Simulation summary

* C1 Cl3 F3 Si1 in C2/m, monoclinic, at 6 gigapascals: HSE06+D3 lattice constant a 10.93 Å, lattice constant b 8.519 Å, lattice constant c 5.578 Å, density 2.605 g/cm³, mean distance to the nearest neighbour 1.653 Å, shortest distance from Cl to its first shell of neighbours 1.983 Å [experimental value: C1 Cl3 F3 Si1 (C2/m): a = 11.644, b = 9.383, c = 6.227 Å (single crystal, single-crystal X-ray diffraction, on the paper's own axes)]
* Al4 B1 Sb5 in I-4m2, tetragonal: PET-OMAD-S (machine-learned potential) formation energy 0.07 eV/atom
* double perovskite Sr2CuTeO6: r²SCAN formation energy -2.08 eV/atom
* Ag1 Al2 Ba1 in R-3m, rhombohedral: PET-OMat-S (machine-learned potential) shear modulus (Hill average) 21.50 GPa, Young's modulus (Hill average) 54.60 GPa, elastic constant C11 89.39 GPa, elastic constant C12 31.75 GPa, elastic constant C13 17.19 GPa, elastic constant C33 57.63 GPa
* Hf4 N1 in Cmce, orthorhombic, at 10 gigapascals: PBEsol density of states within about 0.2 eV of the Fermi level 0.627 states/eV per atom
* Ge1 Pd2 in P6_3/mmc, hexagonal: WC density of states within about 0.2 eV of the Fermi level 0.552 states/eV per atom
* Hf4 S10 Sn1 in C2/m, monoclinic: LDA theoretical smallest direct gap 0.967 eV
* Co1 Ni3 in P-6m2, hexagonal, ε_biax = +1.5% in the (0001) plane: LDA volume 10.2 Å³/atom
* Ga4 S1 Se1 Te2 in Pm, monoclinic, +2% strain applied along the [010] axis: mTASK (remark: doubtful: the cells may differ in a second way, such as a distortion that only some of them made, so their differences needn't come from the stated change) theoretical band gap 1.34 eV
* Ge2 Pd1 Pt1 S6 in Cm, monoclinic: r2SCAN+rVV10 density 4.950 g/cm³, mean distance to the nearest neighbour 2.255 Å, lattice constant a 14.23 Å, lattice constant b 3.472 Å, lattice constant c 9.140 Å, β of the conventional cell 108.3 °
* Cr1 Zr8 in I4/mmm, tetragonal: PET-OMat-S (machine-learned potential) (remark: without LO-TO splitting) highest zone-center phonon 180 cm-1
* Al2 Hf5 N3 in R-3m, rhombohedral: PBEsol formation energy -1.31 eV/atom
* Co2 Ni2 Pd1 Pt5 in P2/m, monoclinic: LDA magnetic moment 0.68 μB/atom
* MgZn2Cl6 in C2/m, -1.5% biaxial strain in the (001) plane: r2SCAN+rVV10 (remark: doubtful) electron effective mass 0.45 m_e
* SnGe2SiSe8 in P-4: PBEsol volume 27.5 Å³/atom
* Al2 Au2 C3 in R3m, rhombohedral: revTPSS density of states within about 0.2 eV of the Fermi level 0.414 states/eV per atom